DFT results

β-arsenic tritelluride
functional: MN12-SX
theoretical max. energy gap near EF: 0.580 eV
theoretical energy gap between occupied and unoccupied states: 0.580 eV
measured: As2Te3 (amorphous): optical gap 0.82 eV (298 K, Tauc gap)

alpha-tellurium dioxide, Br(O), on 1 of 16 sublattice sites
functional: BLYP
theoretical max. energy gap near EF: 1.583 eV
theoretical energy gap between occupied and unoccupied states: 0.234 eV
measured: TeO2 (P41212): optical gap 3.69 eV (from a Tauc plot for an indirect gap, at room temperature, by diffuse reflectance, on a powder)

Si4CGe3 (space group C2)
functional: GFN1-xTB (tight binding)
theoretical max. energy gap near EF: 0.445 eV
theoretical energy gap between occupied and unoccupied states: 0.445 eV

β-KP2SbSe6 (space group P21), Sr(K), on 1 of 4 sublattice sites
functional: PBE0
remark: doubtful
theoretical max. energy gap near EF: 1.558 eV

rhombohedral YAlO3 (yttrium orthoaluminate) (space group R-3c), Ti(Y), on 1 of 8 sublattice sites
functional: B1WC
theoretical max. energy gap near EF: 2.453 eV
theoretical energy gap between occupied and unoccupied states: 2.398 eV
M_tot per cell: 1 μ_B
largest on-site spin moment: 0.897 μ_B

monoclinic Ca4PAsBr2 (space group P2/m), Cl(Br) (site 2 of 2), on 1 of 8 sublattice sites
functional: HSE06
theoretical max. energy gap near EF: 2.207 eV
theoretical energy gap between occupied and unoccupied states: 2.207 eV

monoclinic Ba2ZnO3 (space group C2/c), Au(Zn), on 1 of 4 sublattice sites
functional: BEEF-vdW
theoretical max. energy gap near EF: 2.334 eV
theoretical energy gap between occupied and unoccupied states: 0.451 eV

triclinic Ga3AlB11P15 (space group P1)
functional: HSE06
theoretical max. energy gap near EF: 1.104 eV
theoretical energy gap between occupied and unoccupied states: 1.104 eV

monoclinic Ti3GeO8 (space group P2), S(O) (site 4 of 4), on 1 of 32 sublattice sites
functional: DD-RSH-CAM
theoretical max. energy gap near EF: 3.605 eV
theoretical energy gap between occupied and unoccupied states: 3.605 eV

monoclinic TaNbO5 (space group Cc), neutral V(O) (site 5 of 5), 28 atoms/cell
functional: B3LYP
theoretical max. energy gap near EF: 2.691 eV
theoretical energy gap between occupied and unoccupied states: 1.619 eV
M_tot per cell: 2 μ_B
largest on-site spin moment: 0.450 μ_B

tetragonal Tl2HgSiSe4 (space group I-42m)
functional: N12-SX
theoretical max. energy gap near EF: 1.509 eV
theoretical energy gap between occupied and unoccupied states: 1.509 eV

4H-tin(IV) sulfide (space group P63mc), Au(Sn), on 1 of 18 sublattice sites
functional: PBEsol
theoretical max. energy gap near EF: 0.686 eV
theoretical energy gap between occupied and unoccupied states: 0.000 eV
measured: undoped SnS2 (4-layer polytype, P63mc): band gap 2.22 eV (optical absorption)

Al3PO7 (space group R3m)
functional: HSE06
theoretical max. energy gap near EF: 7.458 eV
theoretical energy gap between occupied and unoccupied states: 7.458 eV

monoclinic ScAgV2O7 (space group C2)
functional: HSE06
theoretical max. energy gap near EF: 3.164 eV
theoretical energy gap between occupied and unoccupied states: 3.164 eV

ordered Cd₀.₂₅Zn₀.₇₅Se (space group Cm, #8), substitutional B impurity at the Zn site (site 1 of 3), site fraction 1/12
functional: HSE06
theoretical max. energy gap near EF: 1.721 eV
theoretical energy gap between occupied and unoccupied states: 0.000 eV
measured: Cd0.25Zn0.75Se (alloy, F-43m): band gap 2.46 eV (film, 15 K, photoluminescence)

monoclinic HgO (mercury(II) oxide) (space group C2/c), neutral V(Hg), 36 atoms/cell
functional: HISS+SOC
theoretical max. energy gap near EF: 2.365 eV
theoretical energy gap between occupied and unoccupied states: 2.365 eV
measured: undoped HgO (montroydite, Pnma): band gap 1.9 eV